Computed values

1. Pb2SSe (P4/mmm), +2% uniaxial strain along [001]: PBEsol unit-cell parameter a 4.241 Å, unit cell dimension c 6.124 Å, mass per unit volume 7.921 g/cm3, average distance from each atom to its closest neighbor 2.999 Å, shortest S–neighbor distance in the first coordination shell 2.999 Å, distance from sulfur to the furthest atom in its first coordination sphere 3.062 Å
2. orthorhombic MgSiN2 (Pna21), +3% biaxial strain in the (010) plane: PBEsol (remark: doubtful) ΔE vs. the undeformed cell 16.89 meV per atom
3. GaIn2ScO6 (R3), ε_biax = +2% in the (0001) plane, all other strains zero: r²SCAN hole conductivity effective mass (directional harmonic mean) 1.803 m0
4. WMoSe4 (Pmma), -0.5% biaxial strain in the (001) plane: LDA theoretical minimum direct band gap 1.001 eV; vs expt.: unstrained WMoSe4 (alloy, P63/mmc): smallest direct gap = 1.6 eV (80 K, reflectance)
5. WTaSeTe3 (Pm): PBE+D3(BJ) mass per unit volume 9.612 g/cm3, average distance from each atom to its closest neighbor 2.707 Å, unit-cell parameter a 6.305 Å, unit-cell edge length b 3.446 Å, unit cell dimension c 13.15 Å, β (conventional cell) 90.08 °
6. FeMnTi2 (P4/mmm), (001)-plane biaxial strain: +1.5%: PBE+D2 total magnetic moment per atom 0.14 Bohr magnetons per atom
7. Pb2ScSbS6 (Fm-3m): PET-OMAD-S (machine-learned potential) average volume per atom 23.4 A^3/atom
8. ordered Hg0.5Zn0.5S (R3m), 4 GPa: Stillinger-Weber (force field) average volume per atom 21.4 A^3/atom
9. NiPtGeSi (P4mm): PET-OMat-S (machine-learned potential) C44 59.33 GPa
10. NiCuPtCo (P4mm): EAM (force field) C44 93.24 GPa, Poisson's ratio (Hill) 0.348, polycrystalline longitudinal elastic wave velocity vl 4.307 km/s, aggregate shear-wave velocity VS 2.082 km/s, θD from the mean sound velocity 304.6 K
11. NbTi3C4 (P-43m): r2SCAN+SOC DOS within ~0.2 eV of EF 0.407 states/eV per atom
12. Co3Rh3Ti2 (P-4m2): PBE unit-cell parameter a 3.718 Å, unit cell dimension c 7.478 Å, mass per unit volume 9.336 g/cm3, average distance from each atom to its closest neighbor 2.599 Å, shortest Ti–neighbor distance in the first coordination shell 2.589 Å, distance from titanium to the furthest atom in its first coordination sphere 2.685 Å
13. RbCsSiBrI5 (Imm2), (001)-plane biaxial strain: +1.6%: SevenNet-0 (machine-learned potential) ΔE vs. the undeformed cell 0.614 meV per atom, direction-averaged in-plane stress σip (positive for tension) 0.137 GPa
14. BiNi2Sb (P-6m2): PBE ΔEf -0.13 eV per atom
15. NiPtFeMn (Pmmm), (001)-plane biaxial strain: -0.8%: PBEsol unit-cell parameter a 3.610 Å, unit-cell edge length b 3.632 Å, unit cell dimension c 3.709 Å, mass per unit volume 12.45 g/cm3, average distance from each atom to its closest neighbor 2.560 Å, shortest Pt–neighbor distance in the first coordination shell 2.560 Å
16. LiCaP (P-62m), -1% biaxial strain in the (0001) plane: PET-OMAD-S+D3(BJ) (machine-learned potential) ΔE vs. the undeformed cell 1.151 meV per atom, direction-averaged in-plane stress σip (positive for tension) -1.060 GPa
17. HfTiGeSi3 (C2), +1.5% shear strain between [001] and [010]: PET-OMat-S (machine-learned potential) ΔE vs. the undeformed cell 0.763 meV per atom, shearing stress 1.044 GPa
18. Y4P2S3 (P-6m2): PBE average volume per atom 24.8 A^3/atom
19. BiScO3 (P4mm), at 12 GPa: MACE-MPA-0 (machine-learned potential) average volume per atom 13.3 A^3/atom; vs expt.: BiScO3 (C2) at ambient pressure: volume = 13.73 Å³/atom (diffraction)
20. Co3Pd (P-6m2): MACE-MPA-0 (machine-learned potential) average volume per atom 12.2 A^3/atom
21. HgCd5S5Se (P31m): Stillinger-Weber (force field) K0 61 GPa
22. ordered Zr0.5Ti0.5O2 (Cmmm), ε_biax = +1.6% in the (100) plane, all other strains zero: rigid-ion Morse (force field) ΔE vs. the undeformed cell 10.28 meV per atom, direction-averaged in-plane stress σip (positive for tension) 8.501 GPa
23. Al3Mn (Pm-3m): PBEsol θD from the mean sound velocity 568.7 K
24. GaMg3As (Pm-3m): PBEsol K0 39 GPa
25. W3TiC2N2 (P3m1): PET-OMAD-S (machine-learned potential) (remark: without LO-TO splitting) maximum zone-center phonon frequency (no LO-TO splitting) 722 1/cm
26. Al4Te2SeS (P3m1): CHGNet 0.3.0+D3(BJ) (machine-learned potential) (remark: without LO-TO splitting) maximum zone-center phonon frequency (no LO-TO splitting) 420 1/cm
27. W2Ta2Se3Te5 (P3m1): rev-vdW-DF2 ΔEf -0.35 eV per atom
28. GeSiCSn (P3m1): PET-MAD-S 1.6 (machine-learned potential) ΔEf 0.48 eV per atom
29. MgSn2TeO6 (Fm-3m): r²SCAN average volume per atom 12.5 A^3/atom
30. 6H-GeC, relaxed from P63mc polymorph 1: PBEsol G_VRH 152.3 GPa, Hill Young's modulus EH 358.8 GPa, relative energy E_rel (reference: P3m1 structure) -0.85 meV per atom, Poisson's ratio (Hill) 0.178, Vickers hardness (empirical model) 23.00 GPa
31. ZrSe2 (P-3m1), 3 GPa: LDA average volume per atom 22.4 A^3/atom
32. ZrTiCrN3 (Imm2), ε_biax = +1% in the (001) plane, all other strains zero: PBE average distance from each atom to its closest neighbor 2.125 Å, shortest Cr–neighbor distance in the first coordination shell 2.086 Å, distance from chromium to the furthest atom in its first coordination sphere 2.220 Å